DFT results

With PBEsol, we obtain for TaRuNiCu (Pmmm) (-1.6% biaxial strain in the (001) plane) a calculated band-gap energy of 0.00 eV.
With r2SCAN, we obtain for GeLaNRu (No. 129) a V/N of 17.4 Å³ per atom.
As measured, B2Mo (R-3m) has a bulk modulus of 314 GPa (powder, synchrotron XRD in diamond anvil cell to 24.1 GPa). With MACE-MPA-0 (machine-learned potential), we obtain for B<sub>2</sub>Mo (No. 59) a bulk modulus B<sub>0</sub> of 268 GPa.
Calculations on CdTe<sub>4</sub>Zn<sub>3</sub> (No. 38) with r2SCAN (remark: without LO-TO splitting) yield an ω<sub>max</sub>(Γ) of 184 cm⁻¹.